Task: estimate the r2SCAN+rVV10 result for Cs2(S7O22)(SO3) (P1).
Answer: bulk modulus B0 14 GPa

Q: What does r²SCAN give for Al4N5H3 (P3)?
A: The bulk modulus B0 is 87 GPa.

Task: estimate the r²SCAN result for Sc5As4Se (R3m).
Answer: bulk modulus B0 90 GPa

Task: estimate the r²SCAN result for Os2FeSb (Fm-3m).
Answer: bulk modulus B0 245 GPa

Task: estimate the PBEsol result for BaZr4Tc3Bi (P4/nmm).
Answer: bulk modulus B0 66 GPa

Q: What does r2SCAN+rVV10 give for Hf5Pt2Cu3In3Sn2 (Cm)?
A: The bulk modulus B0 is 131 GPa.

Task: estimate the r²SCAN result for CdGeO3 ilmenite.
Answer: bulk modulus B0 176 GPa

Task: estimate the r2SCAN+rVV10 result for MgSnP2 (I-42d).
Answer: bulk modulus B0 64 GPa

Q: What does r²SCAN give for Hf2RhPdSnAs (R3m)?
A: The bulk modulus B0 is 148 GPa.

Q: What does r²SCAN give for Zr5Cd4PbB8 (R3m)?
A: The bulk modulus B0 is 121 GPa.

Task: estimate the r²SCAN result for Pd2B (Pbcn).
Answer: bulk modulus B0 189 GPa

Q: What does r²SCAN give for BaY2Hf4Te12 (C2/m)?
A: The bulk modulus B0 is 21 GPa.

Task: estimate the r2SCAN+rVV10 result for MgZn8P2Se6 (Imm2).
Answer: bulk modulus B0 67 GPa

Task: estimate the r²SCAN result for Ti8C2N3 (R-3m).
Answer: bulk modulus B0 199 GPa

Task: estimate the r2SCAN+rVV10 result for In2Bi (P63/mmc).
Answer: bulk modulus B0 45 GPa

Q: What does r²SCAN give for antiperovskite Ti3TlC?
A: The bulk modulus B0 is 155 GPa.

Q: What does r²SCAN give for TmTcN2 (Pnma)?
A: The bulk modulus B0 is 246 GPa.

Q: What does LDA give for Nb5Sn4 (I4/m)?
A: The bulk modulus B0 is 110 GPa.

Q: What does r²SCAN give for CsTiNb2W8Si22N44 (Pm)?
A: The bulk modulus B0 is 73 GPa.

Q: What does r²SCAN give for InAlO3 (R3m)?
A: The bulk modulus B0 is 207 GPa.

Q: What does r2SCAN+U give for Cu3Ge2Nb2O12 (C2/m)?
A: The bulk modulus B0 is 232 GPa.

Task: estimate the r2SCAN+rVV10 result for BiInHf2Ti4O16 (P2/c).
Answer: bulk modulus B0 158 GPa

As measured, CdTe (F-43m) has a bulk modulus of 42.1 GPa.
Task: estimate the r2SCAN+rVV10 result for CdTe (Pnnm).
Answer: bulk modulus B0 30 GPa

Task: estimate the r²SCAN result for Hf17TiO19N11 (Cm).
Answer: bulk modulus B0 199 GPa

Q: What does r²SCAN give for YTh2 (P6/mmm)?
A: The bulk modulus B0 is 56 GPa.

Task: estimate the r²SCAN result for AgAlO2 (P63/mmc).
Answer: bulk modulus B0 175 GPa

Task: estimate the r2SCAN+rVV10 result for LiTlO2 (I41/amd).
Answer: bulk modulus B0 93 GPa

Task: estimate the r²SCAN result for LuB (Cmcm).
Answer: bulk modulus B0 81 GPa

Q: What does r2SCAN+rVV10 give for SrTeSe3 (Pnma)?
A: The bulk modulus B0 is 50 GPa.

Task: estimate the r²SCAN result for Y2Mg3N4 (P63/mmc).
Answer: bulk modulus B0 138 GPa

Q: What does r²SCAN give for Ni3RhAs4Se4 (P1)?
A: The bulk modulus B0 is 101 GPa.

Measurements on FePd3 (atomically ordered cubic (Cu3Au type), Pm-3m) find a bulk modulus of 183 GPa (high-pressure powder neutron diffraction).
Q: What does r²SCAN give for FePd3 (P-3m1)?
A: The bulk modulus B0 is 179 GPa.